DFT results

According to r2SCAN+rVV10, Ta$_{3}$Al$_{2}$C(100)/InNbO$_{4}$(010) (remark: this method failed a lab check: work of separation) has a separation work of 2.47 J m⁻².

According to r2SCAN+rVV10 with HSE06 band edges, P63/mmc Hf(10-10) on P4/nmm LiOH(001) (remark: this method failed a lab check: a barrier's change between two metals on one substrate) has a Schottky barrier height for electrons of 0.874 eV and a Schottky barrier height for holes of 5.31 eV.

According to r²SCAN, Th$_{2}$Ti$_{2}$Cu$_{2}$O [I4/mmm] has a weight gain in the first step of magnesium uptake of 1.7 %.

At the an estimate of the branch point (r2SCAN) level, PbHg$_{4}$Zn$_{4}$Sn$_{3}$O$_{16}$ [P2] shows a branch-point energy relative to the valence band maximum of 2.22 eV.

At the r²SCAN level, zinc blende magnesium sulfide shows a total magnetic moment per atom of 0.00 Bohr magnetons per atom.

At the a dielectric-dependent hybrid+SOC level, β-Al0.25Ga1.75O3/β-Al1.25In0.25Ga0.5O3 on β-Ga2O3(010) shows a band offset CBM(β-Al$_{1.25}$In$_{0.25}$Ga$_{0.5}$O$_{3}$) − CBM(β-Al$_{0.25}$Ga$_{1.75}$O$_{3}$) of 0.502 eV, a computed bandgap of β-Al$_{0.25}$Ga$_{1.75}$O$_{3}$ of 5.24 eV and a computed bandgap of β-Al$_{1.25}$In$_{0.25}$Ga$_{0.5}$O$_{3}$ of 5.92 eV.

According to r2SCAN+rVV10, BeO(10-10)/Sr$_{2}$NBr(10-14) has a separation work of 1.33 J m⁻², a minimum interfacial distance of 1.78 Å and an interface dipole potential of 1.51 eV.

According to r2SCAN+rVV10, gadolinium nitride [Fm-3m] has a ΔH$_{f}$ of -1.86 eV/atom. Measurements on GdN (Fm-3m) find a formation enthalpy of -331 kJ/mol (rock salt).

At the r²SCAN level, hexagonal tungsten trioxide [P6/mmm] shows a cell volume per atom of 14.9 Å³/atom. In experiments on it, the volume is 14.99 Å³/atom (diffraction).

At the r²SCAN level, Cd$_{3}$GeO$_{5}$ [P2$_{1}$] shows a crystallographic density D$_{x}$ of 6.57 g/cm³, an energy relative to competing phases of 20 meV atom⁻¹ and a cohesive energy E$_{c}$ of 3.84 eV/atom.

At the r2SCAN+rVV10 level, Ni$_{3}$Se$_{2}$(01-12)/CuAlS$_{2}$(110) (remark: this method failed a lab check: work of separation) shows a separation work of 0.351 J m⁻².

According to r2SCAN+rVV10, Sr(10-10)/MgAu(110) has a separation work of 1.45 J m⁻², a minimum interfacial distance of 2.95 Å and a contact potential difference Φ(Sr) − Φ(MgAu) of -1.50 eV.